First-principles data

Crystal & Symmetry & experimental value & Functional & Result \\
\hline
Ba2BiNbO6 & R-3 & Ba2BiNbO6 (double perovskite, R-3): smallest direct gap 3.24 eV (film, UV-vis transmission and reflection) & HSE06 & calculated smallest valence-to-conduction band separation at the same k-point 3.19 eV \\
L10 NiPt & P4/mmm & Ni0.5Pt0.5 (alloy, Fm-3m): ordered moment 0.28 μB (for Ni, magnetic diffuse neutron scattering); NiPt (disordered, Fm-3m): saturation moment per atom 0.25 μB (disordered, vibrating sample magnetometer) & r2SCAN & largest site-resolved magnetic moment 0.98 Bohr magnetons; saturation magnetisation μ_0M_s 0.57 T; magnitude of the spin polarisation of the Fermi-level density of states 62 %; E(lowest non-FM order) − E(FM) 34 meV per magnetic atom \\
monoclinic BiO2 & C2/c & - & HSE06 & formation enthalpy -0.90 eV atom⁻¹ \\
tetragonal Ca2ScPt7As3(001) & I-4m2 & - & r2SCAN+rVV10 & E_surf 1.29 J/m^2 \\